Simulation summary

## trigonal Ga$_{5}$InN$_{6}$ (P3m1), Hg-for-Ga substitution (Hg$_{Ga}$) (site 1 of 5), 1 in every 15 substituted
r²SCANh results
computed width of the largest electronic gap close to E$_{F}$: 1.380 eV
computed electronic gap between occupied and empty levels: 0.000 eV

## B1 PbS, Te-for-S substitution (Te$_{S}$), 1 in every 16 substituted
HSE06@PBE results
computed width of the largest electronic gap close to E$_{F}$: 0.780 eV
computed electronic gap between occupied and empty levels: 0.780 eV
experimental value: undoped PbS (Fm-3m): band gap 0.41 eV (bulk)

## zinc-blende SZn, neutral Zn vacancy (V$_{Zn}$), 32 atoms/cell
DFT-LDA results
remark: doubtful: the moment doesn't fit the electron count, so bands are partly filled on this k-mesh
computed width of the largest electronic gap close to E$_{F}$: 2.289 eV
computed electronic gap between occupied and empty levels: 0.000 eV
experimental value: undoped SZn (sphalerite, F-43m): band gap 3.54 eV (298 K)

## trigonal GeSi$_{5}$ (P$\bar{3}$m1), As-for-Ge substitution (As$_{Ge}$), 1 in every 8 substituted
DFT-LDA results
computed width of the largest electronic gap close to E$_{F}$: 0.326 eV
computed electronic gap between occupied and empty levels: 0.000 eV

## Cu3PS4 (Pmn21)
HSEsol results
computed width of the largest electronic gap close to E$_{F}$: 2.221 eV
computed electronic gap between occupied and empty levels: 2.221 eV

## trigonal HgS (P3$_{2}$21), Bi-for-S substitution (Bi$_{S}$), 1 in every 12 substituted
HSE06@PBE results
remark: doubtful
computed width of the largest electronic gap close to E$_{F}$: 0.816 eV
experimental value: undoped HgS (P3121): band gap 2.1 eV (red form)

## orthorhombic Al$_{2}$AsInP$_{2}$ (Imm2), Sn-for-In substitution (Sn$_{In}$), 1 in every 5 substituted
DFT (PBEsol) results
computed width of the largest electronic gap close to E$_{F}$: 0.994 eV
computed electronic gap between occupied and empty levels: 0.000 eV

## monoclinic As$_{2}$Te$_{3}$ (C2/m), neutral Te on the As site (Te$_{As}$) (next to 6 Te), 30 atoms/cell
r²SCAN+rVV10 results
computed width of the largest electronic gap close to E$_{F}$: 0.278 eV
experimental value: undoped As2Te3 (C2/m): band gap 0.43 eV

## orthorhombic Mo$_{3}$Se$_{2}$Te$_{6}$W (Pmm2)
DFT-LDA results
computed width of the largest electronic gap close to E$_{F}$: 0.638 eV
computed electronic gap between occupied and empty levels: 0.638 eV

## trigonal CdS$_{2}$Se$_{2}$Zn$_{3}$ (P3m1)
r²SCAN+D3(BJ) results
computed width of the largest electronic gap close to E$_{F}$: 1.336 eV
computed electronic gap between occupied and empty levels: 1.336 eV

## hexagonal BrCl$_{2}$Na$_{3}$ (P$\bar{6}$m2), neutral Cl on the Br site (Cl$_{Br}$), 24 atoms/cell
HSE06@PBE results
computed width of the largest electronic gap close to E$_{F}$: 5.127 eV
computed electronic gap between occupied and empty levels: 5.127 eV

## 2H-MoTe2 (P63/mmc), V substituting for Mo, under +1% of biaxial strain in the (0001) plane, 1 in 8
rev-vdW-DF2 results
computed width of the largest electronic gap close to E$_{F}$: 0.453 eV
computed electronic gap between occupied and empty levels: 0.000 eV
experimental value: undoped MoTe2 (2H, P63/mmc): band gap 1.0 eV

## orthorhombic F$_{4}$MnNi (Cmmm), neutral Ni vacancy (V$_{Ni}$), 24 atoms/cell
WC results
computed width of the largest electronic gap close to E$_{F}$: 0.605 eV
computed electronic gap between occupied and empty levels: 0.000 eV

## GaNO4 (I-4), Cd substituting for Ga, 1 in 4
HSE06@PBE results
computed width of the largest electronic gap close to E$_{F}$: 5.062 eV
computed electronic gap between occupied and empty levels: 0.454 eV
total spin moment per cell: 1 Bohr magnetons
highest spin moment of any atom: 0.083 Bohr magnetons

## W3MoSe8 (Pmm2)
PBE0@PBE results
computed width of the largest electronic gap close to E$_{F}$: 2.057 eV
computed electronic gap between occupied and empty levels: 2.057 eV

## Cd3MgZn2S4Se2 (P3m1), neutral Zn-on-Se antisite (next to 1 Mg and 3 Zn), 36-atom cell
r²SCAN+D4 results
remark: doubtful
computed width of the largest electronic gap close to E$_{F}$: 1.439 eV

## InGa3Se2S2 (P3m1)
r²SCAN+D3(BJ) results
computed width of the largest electronic gap close to E$_{F}$: 1.104 eV
computed electronic gap between occupied and empty levels: 1.104 eV

## KNbO3 (P4mm), Ba substituting for K, 1 in 8
DFT-LDA results
computed width of the largest electronic gap close to E$_{F}$: 1.620 eV
computed electronic gap between occupied and empty levels: 0.000 eV

## Li2TaNbO6 (R3), neutral Li interstitial, 40-atom cell
DFT (PBEsol) results
computed width of the largest electronic gap close to E$_{F}$: 3.110 eV
computed electronic gap between occupied and empty levels: 0.000 eV

## rhombohedral HfLi$_{2}$O$_{6}$W (R3)
HSE06@PBE results
computed width of the largest electronic gap close to E$_{F}$: 4.864 eV
computed electronic gap between occupied and empty levels: 4.864 eV

## orthorhombic O$_{8}$SiSn$_{3}$ (Cmmm), neutral O vacancy (V$_{O}$) (next to 1 Si), 24 atoms/cell
PBE0@PBE results
computed width of the largest electronic gap close to E$_{F}$: 3.667 eV
computed electronic gap between occupied and empty levels: 3.667 eV

## tetragonal As$_{3}$GaIn$_{2}$ (I$\bar{4}$m2)
HSE06 hybrid DFT results
computed width of the largest electronic gap close to E$_{F}$: 0.712 eV
computed electronic gap between occupied and empty levels: 0.712 eV

## CuAu-ordered AlAs$_{2}$Ga, Cd-for-Al substitution (Cd$_{Al}$), 1 in every 8 substituted
PBE+D3(BJ) results
computed width of the largest electronic gap close to E$_{F}$: 0.868 eV
computed electronic gap between occupied and empty levels: 0.000 eV

## GeSiO4 (Pmn21), N substituting for O (next to 1 Ge and 2 Si), 12.5% N
HSE06@PBE results
remark: doubtful
computed width of the largest electronic gap close to E$_{F}$: 2.660 eV

## beta-GaS, ε$_{biaxial}$ = +0.8%, strain plane (0001)
PBE0@PBE results
computed width of the largest electronic gap close to E$_{F}$: 2.878 eV
computed electronic gap between occupied and empty levels: 2.878 eV
experimental value: unstrained GaS (P63/mmc): band gap 2.5 eV

## rhombohedral GaInO$_{4}$Zn (R3m), neutral O vacancy (V$_{O}$) (next to 1 Ga and 3 In), 28 atoms/cell
PBE0@PBE results
computed width of the largest electronic gap close to E$_{F}$: 1.809 eV
computed electronic gap between occupied and empty levels: 1.809 eV
experimental value: undoped GaInO4Zn (R-3m): band gap 3.5 eV (single crystal)

## wurtzite BeO (P63mc)
HSE06@PBE results
computed width of the largest electronic gap close to E$_{F}$: 9.511 eV
computed electronic gap between occupied and empty levels: 9.511 eV
experimental value: band gap 10.6 eV (wurtzite)

## KNaTiF6 (F-43m), Cs substituting for K, 1 in 4
LAK results
computed width of the largest electronic gap close to E$_{F}$: 5.379 eV
computed electronic gap between occupied and empty levels: 5.379 eV

## HfSe$_{4}$Zr, neutral Hf vacancy (V$_{Hf}$) in a sheet, 24 atoms/cell
HSE03 results
remark: doubtful
computed width of the largest electronic gap close to E$_{F}$: 1.095 eV
total spin moment per cell: 0.000 Bohr magnetons

## Ga2Al2Se3S (P3m1)
r²SCAN+D3(BJ) results
computed width of the largest electronic gap close to E$_{F}$: 1.414 eV
computed electronic gap between occupied and empty levels: 1.414 eV

## monoclinic O$_{8}$ScTa$_{2}$Y (P2)
optB88-vdW results
computed width of the largest electronic gap close to E$_{F}$: 4.115 eV
computed electronic gap between occupied and empty levels: 4.115 eV

## Ba2HfO4 (I4/mmm)
HSE06@PBE results
computed width of the largest electronic gap close to E$_{F}$: 5.014 eV
computed electronic gap between occupied and empty levels: 5.014 eV